Computed values

Mg4AgCu intermetallic [No. 97], (100) face, 13.0 Å thick layer
functional: r2SCAN+rVV10
calculated VBM–CBM gap: 0.00 eV

In2Ga2S3Se [Cm]
functional: HSE06@PBE
calculated VBM–CBM gap: 1.74 eV

Ag2TaPO6 [No. 12]
functional: PBE0
calculated VBM–CBM gap: 4.63 eV

SrNi2Ga2 intermetallic, (001) slab, ~9 Å thick, indexed on the ordered crystal's axes, outermost Ni replaced by Au
functional: HSE06 hybrid DFT
calculated VBM–CBM gap: 0.00 eV

HfTiAsP [No. 164], (11-20) face, 9.0 Å thick layer
functional: HSE06 hybrid DFT
calculated VBM–CBM gap: 0.00 eV

MgZrPdAg [F-43m]
functional: TM
calculated VBM–CBM gap: 0.00 eV

Mn2SSe2 [No. 166], two-dimensional crystal, 2-layer-thick film
functional: HSE06 hybrid DFT
calculated VBM–CBM gap: 0.00 eV

ZrRuNiIn intermetallic [No. 216], (110) face, 9.0 Å thick layer
functional: BEEF-vdW
calculated VBM–CBM gap: 0.00 eV

Sb2Se3 [P21/m]
functional: r2SCAN meta-GGA
calculated VBM–CBM gap: 0.33 eV
experiment: Sb2Se3 (orthorhombic, Pnma): band gap 1.2 eV

lead tin sulfide (PbSnS2) [No. 12], (010) face, 6.2 Å thick layer
functional: DFT-LDA
calculated VBM–CBM gap: 0.35 eV
experiment: bulk PbSnS2 (Pnma): optical gap 1.05 eV

Cs2NaScH6, (110) film, about 9 Å thick
functional: HSEsol
calculated VBM–CBM gap: 3.83 eV

B2 ScIr, (110) face, 9.0 Å thick layer
functional: rVV10
calculated VBM–CBM gap: 0.00 eV

yttrium gallium aluminum nitride (YGa2AlN4) [No. 25]
functional: DFT (PBEsol)
calculated VBM–CBM gap: 1.59 eV

copper cobalt sulfide (CuCoS2) [No. 166]
functional: HSE06 hybrid DFT
calculated VBM–CBM gap: 1.32 eV

CoNi6Sb [P4/mmm]
functional: SOGGA11
calculated VBM–CBM gap: 0.00 eV

BaAu2Sn intermetallic [No. 166]
functional: PBEsol+D3
calculated VBM–CBM gap: 0.00 eV

Sn2Ge2SeS5 [No. 4]
functional: HSE12s
calculated VBM–CBM gap: 2.11 eV

NiAu2 [C2/m], (001) surface, 6.7 Å film
functional: DFT-LDA
calculated VBM–CBM gap: 0.00 eV

lead hafnate [No. 148], (11-20) face, 8.5 Å thick layer
functional: vdW-DF2
calculated VBM–CBM gap: 3.17 eV
experiment: bulk PbHfO3 (perovskite, Pbam): band gap 3.4 eV (optical measurement)

Mg6Pt2Ag intermetallic [No. 164]
functional: HSE12
calculated VBM–CBM gap: 0.00 eV

indium gallium aluminum antimonide (InGaAl6Sb8) [No. 8]
functional: DFT (PBEsol)
calculated VBM–CBM gap: 0.55 eV

CdHgS2 [R-3m], (10-10) surface, 7.1 Å film
functional: HSEsol
calculated VBM–CBM gap: 1.16 eV

bismuth diselenide [No. 12]
functional: r2SCAN+D3(BJ)
calculated VBM–CBM gap: 0.98 eV

tantalum chromium sulfide (Ta2CrS6) [No. 12], two-dimensional crystal, 2-layer-thick film
functional: HSE06+D3(BJ)
calculated VBM–CBM gap: 0.00 eV

AuAlS2 [C2/c]
functional: HSE12s
calculated VBM–CBM gap: 1.60 eV

Sr2Cu2ScAlN2 [No. 74]
functional: r2SCAN meta-GGA
calculated VBM–CBM gap: 0.00 eV

ZnRe2O8 [P-3m1]
functional: HSE06+D3(BJ)
calculated VBM–CBM gap: 5.33 eV

TiS2I2 [C2/m], sheet, 1 layer
functional: HSE06+D3
calculated VBM–CBM gap: 1.77 eV

magnesium cadmium sulfide (Mg2Cd3S5) [No. 119], (100) face, 8.2 Å thick layer
functional: r2SCAN meta-GGA
calculated VBM–CBM gap: 2.61 eV

gallium(II) sulfide [No. 8]
functional: r2SCAN+D3(BJ)
calculated VBM–CBM gap: 1.90 eV
experiment: GaS (β): band gap 2.5 eV (indirect)

YBiSe [P4/nmm], (100) surface, 8.4 Å film
functional: TASK
calculated VBM–CBM gap: 1.04 eV

WCuAl intermetallic [No. 151], (0001) face, 8.5 Å thick layer
functional: HSE06 hybrid DFT
calculated VBM–CBM gap: 0.00 eV